Within DFT-LDA, SnPb3STe3 (space group P4/mmm, tetragonal) ((001)-plane biaxial strain: +0.5%) is found to have a V/N of 30.1 Å³/atom.

Within DFT (PBE), WZ InP is found to have a V/N of 26.4 Å³/atom. In experiments on InP (F-43m), the volume is 25.27 Å³/atom (diffraction).

Within DFT (PBE), Ba3P2As4I4 (space group P3m1) is found to have a ΔH_f of -0.48 eV atom⁻¹.

Within DFT (PBEsol), MoReO6 (space group Pmm2, orthorhombic) (-3% uniaxial strain parallel to [010]) is found to have a V/N of 13.3 Å³/atom.

PbSi (space group F-43m) was studied in DFT (PBE), where its ρ_calc equals 6.293 g/cm3, its average nearest-neighbor distance equals 2.722 angstrom, its lattice parameter a equals 6.286 angstrom and its shortest interatomic distance involving Pb equals 2.722 angstrom.

MoTiHf2Si2 (space group P21/m, monoclinic) ((010) in-plane biaxial strain of +2.4%, no out-of-plane cell relaxation) was studied in DFT (PBE), where its electronic DOS in a window of about ±0.4 eV centered on the Fermi energy equals 0.603 states/eV per atom, its spin polarisation near the Fermi level equals -11.37 %, its maximum local spin moment equals 0.321 μ_B, its strain energy E_s equals 21.24 meV atom⁻¹ and its mean in-plane stress (negative in compression) equals 8.123 GPa.

Mo3WO12 (space group Pm, monoclinic) (+1.5% uniaxial strain parallel to [100]) was studied in vdW-DF-cx, where its directionally averaged hole effective mass (harmonic mean) equals 1.779 m_e.

Within DFT (PBEsol), AlSc2BN4 (space group Cm, monoclinic) is found to have a V/N of 11.0 Å³/atom.